Calculated properties

tetragonal Cu4Mg4AsP3 (space group I4mm) by HSE => hole effective mass (harmonic mean over directions) 0.168 m₀, mixing enthalpy with respect to P4/nmm MgCuAs and P4/nmm MgCuP 4.034 meV/atom
weberite-type TaLa3O7, -2% uniaxial strain parallel to [010] by HSE => calculated minimum direct band gap 5.035 eV [experimental value: unstrained TaLa3O7 (orthorhombic weberite, Cmcm): band gap 4.6 eV]
cubic AlRh2Li (space group Fm-3m), fixed MnRh2Al cell by HSE => calculated electronic band gap 0.00 eV
Hf2GeS4Se2 (space group Cm), -1% uniaxial strain along [010] by B3LYP => calculated electronic band gap 1.33 eV
In2ZrN2 (space group R-3m) by r2SCAN+D3(BJ) => minimum optical phonon frequency ω_min at the Γ point (imaginary modes negative) 25.74 cm⁻¹
tetragonal Ag4PtPdY6 (space group I4/mmm) by HSE => density of states within about 0.4 eV of the Fermi energy 0.572 states/eV per atom, highest Γ-point phonon frequency of the simulation cell 168.4 cm⁻¹
Ti2TaAlC2 (space group P63mc) by r²SCAN => formation energy per atom -0.87 eV/atom
rhombohedral InKC2O6 (space group R-3) by vdW-DF2 (remark: without LO-TO splitting) => maximum zone-center phonon frequency (no LO-TO splitting) 1291 cm⁻¹
C15 ZrCo2 (space group Fd-3m) by GGA-PBEsol => density of states within about 0.2 eV of the Fermi energy 1.233 states/eV per atom, orientationally averaged unscreened plasma frequency 3.880 eV, direction-averaged resistivity scaling figure of merit (ρ0λ) 8.406 10⁻¹⁶ Ω m²
monoclinic Zn2PtPd3Sc4 (space group Cm) by r²SCAN => crystal density 7.618 g/cc, nearest-neighbor distance averaged over all atoms 2.624 Å, lattice parameter a 6.977 Å, lattice constant b 7.654 Å, unit-cell edge length c 6.979 Å, β angle of the conventional unit cell 105.2 degrees
monoclinic Zn2BeHgS2Se2 (space group P2), +4.5% shear deformation between [001] and [010] by r²SCAN => calculated minimum direct band gap 1.513 eV
tetragonal CuTiHf (space group I4mm) by r²SCAN => electron-phonon resistivity at 300 K 33.8 uOhm cm
trigonal B2NP (space group P3m1), (11-20) plane strained biaxially by -1.5% by GFN1-xTB (tight binding) => volume per atom 8.8 Å³/atom
Zn5S4Se (space group Cm) by HSE => formation energy per atom -0.95 eV/atom
tetragonal CuPtW (space group P4/nmm), (110) plane strained biaxially by -1% by GGA-PBEsol => minimum optical phonon frequency ω_min at the Γ point (imaginary modes negative) 53.99 cm⁻¹
monoclinic Y2TeSeF2 (space group C2/m), (010) plane strained biaxially by +0.5% by DD-RSH-CAM => calculated electronic band gap 1.90 eV
K2NaOI (space group P4/mmm) by TASK => average electron effective mass 0.47 m₀
hexagonal TiZn (space group P-6m2) by MACE-MPA-0 (machine-learned potential) => volume per atom 16.3 Å³/atom
tetragonal Al2Mg6La (space group P4/mmm) by r²SCAN => phonon-limited basal-plane resistivity at 300 K 13.39 uOhm cm, phonon contribution to the c-axis resistivity at 300 K 14.06 uOhm cm, electron-phonon coupling strength λ 0.275, electron mean free path λ (300 K) 14.10 nm
trigonal SiP (space group P-3m1), (0001) plane strained biaxially by -2% by r2SCAN+rVV10 => volume per atom 20.2 Å³/atom [experimental value: unstrained SiP (Cmc21): volume 20.64 Å³/atom (293 K, diffraction)]
InAl2NAs2 (space group Imm2), -2.25% biaxial strain in the (100) plane by PET-OMat-S (machine-learned potential) => E_strain 10.97 meV/atom, average in-plane stress (σxx + σyy)/2 (tensile > 0) -3.879 GPa
orthorhombic AlAg3 (space group Imm2) by PET-OMat-S (machine-learned potential) => formation energy per atom -0.08 eV/atom
orthorhombic Ti2N2O (space group Cmc21) by LDA => incompressibility 104 GPa
rhombohedral NbLaCa2O6 (space group R3), at p = 8 GPa by RS-DDH => calculated minimum direct band gap 6.149 eV